Calculated properties

Crystal  Symmetry  System  Theory  Compression modulus [GPa]  experiment
MnFe4Co15  P4/mmm  -  MEAM (force field)  207  -
trigonal Cl6MgSn  No. 149  -  r²SCAN  37  -
Pd3Fe  P63/mmc  -  PET-OMat-S (machine-learned potential)  147  Pd3Fe (atomically ordered cubic (Cu3Au type), Pm-3m): bulk modulus = 183 GPa (high-pressure powder neutron diffraction)
tetragonal Co3FeTi4  No. 139  I4/mmm ordered phase, 50% dissimilar pairs  PET-OMat-S (machine-learned potential)  157  -
RbCuC2  P42/mmc  -  GGA-PBEsol  31  -
cubic K2LaO6Ru  No. 225  -  MACE-MPA-0 (machine-learned potential)  98  -
rhombohedral Ag4CaP2  No. 166  -  PET-MAD-S 1.6 (machine-learned potential)  69  -
tetragonal BaBiCdH  No. 129  -  SevenNet-l3i5 (machine-learned potential)  33  -
rhombohedral AgAs2Na5  No. 166  -  PET-OMat-S+D3(BJ) (machine-learned potential)  30  -
rhombohedral CInOY  No. 166  -  SevenNet-0 (machine-learned potential)  118  -
monoclinic Hg2SSe3Zn2  No. 6  -  SevenNet-0 (machine-learned potential)  48  -
rhombohedral Cd6Zn  No. 148  -  r²SCAN  44  -
Hf2Co2Ag  P4/mbm  -  HSE  152  -
cubic Li  No. 225  -  MEAM (force field)  13  Li (Im-3m): bulk modulus = 11.1 GPa (polycrystal, 295 K, ultrasonic pulse-echo)
tetragonal Ni4S4Ti  No. 121  -  r²SCAN  116  -
CdHgZn3S5  R3m  -  MACE-MPA-0 (machine-learned potential)  59  -